DFT results

Compound, Symmetry, Case, Theory, Remark, Result, measured
strontium hexaboride, "Pm3̄m, #221", -, rSCAN, doubtful: the gap is so narrow that the bands may be crossed or inverted, calculated min. direct gap 0.043 eV, "band gap 1.0 eV (cubic hexaboride (CaB6 type), 20 K, ARPES)"
Lu3SbO3, C2/m, on the lattice of Gd3SbO3, r²SCAN, -, calculated min. direct gap 0.770 eV, -
c-boron nitride, -, "(111) in-plane biaxial strain of +2%, no out-of-plane cell relaxation", GW (G0W0 from PBE), -, calculated min. direct gap 10.59 eV, "BN (hexagonal (layered), P63/mmc): smallest direct gap 6.42 eV (film, 300 K, photocurrent excitation spectroscopy)"
Sr2SI2, P-3m1, -, HSE06+D3(BJ), -, calculated min. direct gap 4.410 eV; median energy of optical excitations 7.986 eV, -
C₁₀H₁₆N₂O₃Te₄, "C2/c, #15", -, HSE06+D3(BJ), -, calculated min. direct gap 2.565 eV; m_h* (harmonic average over directions) 4.643 mₑ, -
CdZn₅Se₄Te₂, "P31m, #157", lattice fixed to that of MgZn₅Se₄Te₂, r²SCANh, -, calculated min. direct gap 1.991 eV, -
stishovite (SiO2), P42/mnm, -, GW (G0W0 from PBEsol), -, calculated min. direct gap 8.180 eV, "optical gap 8.75 eV (single crystal, 290 K, optical absorption threshold)"
Sr3SnH2, Cmcm, -, HSE06, -, calculated min. direct gap 0.571 eV, -
Ga₂AsP, "Pmc2₁, #26", -, PBEsol, -, calculated min. direct gap 0.913 eV, "GaP0.5As0.5 (alloy, F-43m): smallest direct gap 2.04 eV (polycrystal, 1e+17 carriers per cm³, 300 K, electroreflectance)"
Li2SiSe2S, Cmc21, -, PBEsol, -, calculated min. direct gap 2.410 eV, -
C6H18Br2N2Pd, C2/m, on the lattice of C6H18Cl2N2Pd, HSE12s, -, calculated min. direct gap 3.841 eV, -
B₄BiAsSb₂, "Amm2, #38", "(001) in-plane biaxial strain of +1.6%, no out-of-plane cell relaxation", HSE06, -, calculated min. direct gap 0.973 eV; median energy of optical excitations 5.389 eV; strain energy 7.041 meV per atom; mean in-plane normal stress in the tension-positive convention 3.986 GPa, -
CdZnS₂, "P4̄m2, #115", "biaxial ε_∥ = +1.6%, (110) plane", r²SCAN, -, calculated min. direct gap 1.875 eV, -
NaHg₂GaSe₃S, "Cm, #8", lattice fixed to that of AgHg₂GaSe₃S, GW (G0W0 from HSE06), -, calculated min. direct gap 1.622 eV, -
RbK₂Cu₃P₂, "R3̄m, #166", -, PBE0, -, calculated min. direct gap 2.842 eV, -
YAuO₂, "P6₃/mmc, #194", +3% [112̄0] uniaxial strain, PBEsol, -, calculated min. direct gap 2.621 eV, -
TiS₂O₆, "P3̄m1, #164", -, HSE06+D3(BJ), -, calculated min. direct gap 3.337 eV; median energy of optical excitations 6.356 eV, -
NaLaZr₂O₆, "R3, #146", -, HSE06, -, calculated min. direct gap 5.679 eV, -
BaPbTi₂O₆, "Amm2, #38", -, AM05, -, calculated min. direct gap 2.438 eV, -
α-carbon tetrafluoride, "C2/c, #15", -, LMBJ, -, calculated min. direct gap 16.61 eV, -
double perovskite Cs2AgAsCl6, Fm-3m, on the lattice of Cs2AgSbCl6, M05-2X, -, calculated min. direct gap 5.656 eV, -
PN2Cl5, P1, at 1.5 GPa, PBEsol0, -, calculated min. direct gap 5.206 eV, -
calcium stannate, "R3̄, #148", +2.25% [11̄00]/[112̄0] shear strain, BEEF-vdW, -, calculated min. direct gap 3.511 eV, -
MgCdPbHgSe₄, "I4̄, #82", under 6 GPa pressure, PBE0, -, calculated min. direct gap 3.039 eV, -
Zn₃Al₂Se₆, "R3, #146", -, r²SCAN+D4, -, calculated min. direct gap 2.347 eV, -
PbB₂ZrO₆, "R3̄, #148", under 8 GPa pressure, HSE06, -, calculated min. direct gap 5.478 eV, -
SrBi2O6, P-31m, "+3% uniaxial strain along [11-20], other dimensions held", r²SCAN, -, calculated min. direct gap 1.700 eV, -
RbCdCO₃F, "P6̄m2, #187", lattice fixed to that of KCdCO₃F, HSE06@PBE, -, calculated min. direct gap 3.746 eV, "unstrained RbCdCO3F (P-6m2): optical gap 5.05 eV (powder, diffuse reflectance)"
InAl3N4, Pm, +2% biaxial strain in the (001) plane, optB88-vdW, -, calculated min. direct gap 2.155 eV, -
C16H10O4S10, P-1, at 2 GPa, rev-vdW-DF2, doubtful: the cell isn't fully relaxed, calculated min. direct gap 0.559 eV, -
tetraphosphorus nonasulfide, "P2₁/c, #14", -, DD-r²SCANH, -, calculated min. direct gap 4.202 eV, -
AgCuHgHfS₄, "I4̄, #82", -, CAM-B3LYP, -, calculated min. direct gap 4.612 eV, -